| Formula | Space group | Case | Method | Remark | Result | experimental value |
|---|---|---|---|---|---|---|
| Pt2Ni3 | No. 166 | - | r2SCAN meta-GGA | - | DOS within ~0.4 eV of EF 0.946 states/eV per atom; spin polarization P close to the Fermi level -64.28 %; largest atomic spin magnetic moment 0.952 μB | - |
| Ba2HfNbO6 | I4/mmm | - | r2SCAN meta-GGA | - | a-axis lattice constant 5.853 Å; unit cell dimension c 8.273 Å | - |
| HgS | No. 59 | - | r2SCAN meta-GGA | - | a-axis lattice constant 4.208 Å; cell parameter along the b axis 13.32 Å; unit cell dimension c 6.099 Å; calculated density 6.780 g/cc; average nearest-neighbor distance 2.534 Å; shortest interatomic distance d_min 2.522 Å | HgS (cinnabar, P3121): density = 8.1 g/cm³ |
| ZrPtZn2 | No. 216 | (110) surface, 6.7 Å thick film | r2SCAN meta-GGA | - | work function 4.1 eV | - |
| Fe4Pt3Pd | No. 123 | neutral iron vacancy (V_{Fe}), 32-atom supercell | TASK | - | DOS within ~0.4 eV of EF 0.585 states/eV per atom; spin polarization P close to the Fermi level -57.90 %; net spin magnetization integrated over the cell 54.65 μB; largest atomic spin magnetic moment 3.418 μB | - |
| AgCu7 | Cmmm | - | AM05 | - | DOS within ~0.4 eV of EF 0.294 states/eV per atom | - |
| ordered K0.5Li0.5AgI2 | No. 23 | - | r2SCAN meta-GGA | - | V/N 36 Å3/atom | - |
| Ag7Cu2 | No. 2 | (010) surface, 9.6 Å thick film | DFT-LDA | doubtful | DOS within ~0.2 eV of EF 0.328 states/eV per atom | - |
| Ba3Pd2PtMn3Ga3 | No. 8 | - | DFT (PBEsol) | - | calculated bandgap energy 0.0 eV | - |
| Ga3NP2 | R3 | As substituting for P (site 2 of 2), 1 in 8 | r2SCAN meta-GGA | - | a-axis lattice constant 6.289 Å; unit cell dimension c 17.97 Å; doped-site bond distance d_avg, averaged over the 4 nearest neighbours 2.442 Å; relative change in mean atomic volume 0.874 % | - |
| Cd5HgO6 | No. 12 | zinc substitutional on cadmium (Zn_{Cd}) (site 2 of 3), substituted fraction x = 1/15 | r2SCAN meta-GGA | doubtful: the average over energy may be far from the value at the Fermi level itself, and can even change the other way | DOS within ~0.4 eV of EF 0.247 states/eV per atom | - |
| Ti2ZnGa | No. 123 | neutral antisite gallium on the titanium sublattice (Ga_{Ti}), 32-atom supercell | DFT (PBEsol) | - | DOS within ~0.4 eV of EF 0.807 states/eV per atom | - |
| L12 MgPt3 | - | neutral platinum vacancy (V_{Pt}), Pt-rich case, periodic cell with 32 atoms | HSE06 hybrid DFT | doubtful: it includes the strain energy of another functional's geometry | E_f 2.0 eV | - |
| Ba2Se3 | No. 109 | (110) surface, 6.4 Å thick film | DFT (PBEsol) | - | calculated bandgap energy 1.0 eV | - |
| Au3TaSe4 | No. 215 | neutral antisite selenium on the gold sublattice (Se_{Au}), 32-atom supercell | mTASK | - | net spin magnetization integrated over the cell 1 μB; largest atomic spin magnetic moment 0.361 μB | - |
| ordered MgHf0.75Zr0.25RhGa | No. 215 | - | PET-OMat-S (machine-learned potential) | - | V/N 17 Å3/atom | - |
| YRh2Sn | P63/mmc | - | N12 | - | calculated bandgap energy 0.0 eV | - |
| SnGe13C2 | Cm | neutral Ge vacancy (site 13 of 13), 48-atom cell, from the pure elements | DFT (PBEsol) | doubtful: a label or description may not fit the structure that was computed | E_f 0.1 eV | - |
| Ti4N | No. 65 | - | HSE06 hybrid DFT | - | DOS within ~0.4 eV of EF 0.415 states/eV per atom | - |
| ordered In0.6Al0.4P0.6Sb0.4 | No. 8 | - | HSE06 hybrid DFT | - | a-axis lattice constant 14.01 Å; cell parameter along the b axis 4.230 Å; unit cell dimension c 10.32 Å; calculated density 4.574 g/cc; average nearest-neighbor distance 2.508 Å; lattice parameter β (conventional cell) 119.2 deg | - |
| ordered Sc0.25Ga0.5Al0.25N | No. 65 | titanium substitutional on gallium (Ti_{Ga}), substituted fraction x = 1/8 | PBEsol+DMFT | - | long-time d-shell moment in the paramagnet (maximum over sites) 0.772 μB; max. instantaneous d moment 1.418 μB | - |
| ZnIn2S4 | No. 160 | atomically thin sheet, number of layers: 1 | r2SCAN+D3(BJ) | - | calculated bandgap energy 0.0 eV | ZnIn2S4 (P63mc): band gap = 2.98 eV (nanostructure, 4 layers, micro-absorption edge) |
| Ru2NiAl2 | I4mm | neutral Al vacancy (8-fold site), 25-atom cell | r2SCAN meta-GGA | - | DOS within ~0.4 eV of EF 1.035 states/eV per atom | - |
| ordered Ta0.5Nb0.5C | No. 141 | (001) surface, 11.1 Å thick film | vdW-DF | - | DOS within ~0.2 eV of EF 0.360 states/eV per atom | - |